Calculated properties

We ran DFT (r2SCAN) on ordered Ga0.5Al0.5BSb2 (Pmm2) and found that its atomic volume is 23.4 Å³/atom. We ran HISS on In2Ga2AsSbP2 (Pm) (at 2 GPa) and found that its atomic volume is 24.5 Å³/atom. When Na2CdF6 (Fm-3m) is calculated with WC, the atomic volume is 14.2 Å³/atom. We ran r2SCAN+SOC on Ta6Nb (R-3) and found that its atomic volume is 18.0 Å³/atom. When antifluorite Sr2Si is calculated with DFT-PBEsol, the atomic volume is 35.6 Å³/atom. In experiments on Sr2Si (Pnma), the volume is 33.35 Å³/atom (diffraction). We ran DFT (LDA) on Y2S (P6_3mc) and found that its atomic volume is 24.4 Å³/atom. We ran HISS on YVOSe2 (C2/m) and found that its atomic volume is 18.0 Å³/atom. We ran WC on SrRuHgH6 (R3m) and found that its atomic volume is 11.0 Å³/atom.